1. Sr2RuNbO6 (space group P63/mmc, no. 194): DFT (r2SCAN) bulk modulus B0 168 GPa
2. Cr2FeP3 (space group Pnma, no. 62): DFT (r2SCAN) bulk modulus B0 102 GPa
3. Co2As2O7 (space group P-31m, no. 162): r2SCAN+U bulk modulus B0 111 GPa
4. Mo2B2O9 (space group P21/c, no. 14): DFT (r2SCAN) bulk modulus B0 37 GPa
5. Al4SiC4 (space group P63mc, no. 186): DFT (r2SCAN) bulk modulus B0 163 GPa; vs lab value: bulk modulus 182 GPa (powder, 295 K, energy-dispersive synchrotron X-ray diffraction to 6 GPa)
6. GdScV2Ge2 (space group I4mm, no. 107): DFT (r2SCAN) bulk modulus B0 86 GPa
7. Ni(SCN)2 (space group C2/m): r2SCAN+rVV10 bulk modulus B0 30 GPa; vs lab value: bulk modulus 17 GPa (295 K, synchrotron powder XRD to 4 kbar)
8. YFe3Si2 (space group P6/mmm, no. 191): DFT (r2SCAN) bulk modulus B0 138 GPa
9. Li3WO4(OH) (space group P1, no. 1): DFT (r2SCAN) bulk modulus B0 69 GPa
10. Mn3Al (space group Pm-3m, no. 221): DFT (r2SCAN) bulk modulus B0 74 GPa
11. FeCr2O4 (space group I41/amd): r2SCAN+U bulk modulus B0 193 GPa; vs lab value: FeCr2O4 (normal spinel, Fd-3m): bulk modulus 184.8 GPa (literature compression study)
12. YFe10Ge2 (space group Immm, no. 71): DFT (r2SCAN) bulk modulus B0 143 GPa
13. LiMn2Al (space group F-43m, no. 216): DFT (r2SCAN) bulk modulus B0 60 GPa
14. LiFe(SO4)F (space group P1, no. 1): r2SCAN+U bulk modulus B0 73 GPa
15. SrO2 (space group C2/c, no. 15): DFT (r2SCAN) bulk modulus B0 77 GPa
16. Cu2P2O7 (space group P-1, no. 2): r2SCAN+rVV10 bulk modulus B0 74 GPa